crystal & space group & experiment & functional & volume per atom [Å³/atom] \\
\hline
lithium magnesium carbide Li$_{2}$MgC & Fm-3m & - & DFT (r2SCAN) & 9.9 \\
dysprosium gold aluminum silicide Dy$_{2}$AuAl$_{6}$Si$_{4}$ & R-3m & volume 19.61 Å³/atom (293 K, diffraction) & DFT (PBE) & 19.8 \\
Ta$_{4}$C$_{2}$N & P6$_{3}$/mmc & - & DFT (r2SCAN) & 12.2 \\
cobalt manganese vanadium oxide CoMnVO$_{4}$ & Cm & - & r2SCAN+U & 10.8 \\